Calculated properties

At the PBEsol level, CsTlTiF6 [P3m1] shows an average volume per atom of 17.8 Å^3/atom.
According to PBE, zinc-blende ZnTe has an average volume per atom of 29.5 Å^3/atom. Measurements on it find a volume of 28.08 Å³/atom (diffraction).
At the PW91 level, hexagonal ordered Mg0.75Zn0.25O [P-6m2, hexagonal] shows an average volume per atom of 11.4 Å^3/atom.
At the MACE-MPA-0 (machine-learned potential) level, TaNbAsP [Imm2] (-0.75% biaxial strain in the (001) plane) shows an average volume per atom of 16.4 Å^3/atom.
At the PBEsol level, 6H-SiC [P63mc] (+1.5% uniaxial strain along [0001]) shows an average volume per atom of 10.5 Å^3/atom. In the lab, unstrained SiC (6-layer polytype, P63mc) shows a volume of 10.36 Å³/atom (diffraction).
According to PBE, rhombohedral ordered In0.25Ga0.25Al0.5P [R3m, rhombohedral] ((0001) plane strained biaxially by -1%) has an average volume per atom of 21.8 Å^3/atom.
According to rigid-ion Morse (force field), rutile GeO2 [P42/mnm] (at 3 GPa) has an average volume per atom of 9.3 Å^3/atom. As measured, GeO2 (P42/mnm) at ambient pressure has a volume of 9.26 Å³/atom (diffraction).
At the PET-MAD-S 1.6 (machine-learned potential) level, orthorhombic ordered PtGe0.5Si0.5 [Pmn21, orthorhombic] ((001) plane strained biaxially by -3%) shows an average volume per atom of 15.3 Å^3/atom.
At the PBE level, hexagonal NbAl2 [P6422, hexagonal] (4.5 GPa) shows an average volume per atom of 16.4 Å^3/atom.
According to MACE-MPA-0 (machine-learned potential), hexagonal ordered Co2Ge0.5Si0.5 [P-6m2, hexagonal] has an average volume per atom of 11.3 Å^3/atom.
According to r2SCAN, cubic tricesium antimonide [Fm-3m, cubic] (2 GPa) has an average volume per atom of 43.2 Å^3/atom.
At the SevenNet-0 (machine-learned potential) level, Pb2HfNbO6 [P4/mmm] (-2% uniaxial strain along [100]) shows an average volume per atom of 14.0 Å^3/atom.
At the PBEsol level, Ti2TaNbRu4 [P4/mmm] (+2.4% biaxial strain in the (001) plane) shows an average volume per atom of 15.0 Å^3/atom.
According to PET-MAD-S 1.6 (machine-learned potential), rhombohedral Sn6GeC9 [R3m, rhombohedral] has an average volume per atom of 15.2 Å^3/atom.
According to PBEsol, W2MoSi6 [C222] (-1% biaxial strain in the (010) plane) has an average volume per atom of 13.1 Å^3/atom.
According to r2SCAN, orthorhombic ordered InP0.5As0.5 [Pmn21, orthorhombic] has an average volume per atom of 27.1 Å^3/atom.